{"formula": "Ba2CuGe2O7", "sg": "P-421m", "xc": "r²SCAN", "remark": "doubtful", "hole eff. mass (directional harmonic avg.) [mₑ]": 1.602}
{"formula": "CSe2", "sg": "Pnma", "xc": "rVV10", "E_form [eV per atom]": 0.67}
{"formula": "Mo3Co4Sn2", "sg": "P-3m1", "case": "+2.25% shear strain between [1-100] and [0001]", "xc": "r²SCAN", "mean NN distance [Å]": 2.616, "d_min(Mo–first shell) [Å]": 2.613, "longest Mo bond length in the first coordination shell [Å]": 3.094}
{"formula": "alpha-nitrogen", "sg": "Pa3̄", "case": "sheared by +1.5% between the [001] and [110] axes", "xc": "DD-r2SCANH", "calculated minimum vertical band gap [eV]": 14.55, "lab value": "N2 (Pa-3): optical gap = 8.5 eV (film, 6 K, VUV absorption)"}
{"formula": "hexagonal Fe1 Pd1 S2", "sg": "P6̄m2", "case": "under 4 GPa", "xc": "LDA", "magnetic moment [μ_B/atom]": 0.00}
{"formula": "hexagonal Si1 Sn1", "sg": "P6₃mc", "xc": "GFN1-xTB (tight binding)", "remark": "without LO-TO splitting", "top zone-centre optical mode [cm-1]": 361}
{"formula": "tetragonal Ag2 S4 Si1 Zn1", "sg": "I4̄", "case": "-1.5% isotropic strain within the (001) plane", "xc": "SevenNet-l3i5 (machine-learned potential)", "E(ε) − E(0) [meV/atom]": 1.837, "average in-plane stress (tensile positive) [GPa]": -0.927}
{"formula": "CaAg6Si2", "sg": "P4/mmm", "xc": "GGA-PBEsol", "minimum optical phonon frequency ω_min at the Γ point (imaginary modes negative) [cm-1]": 80.66}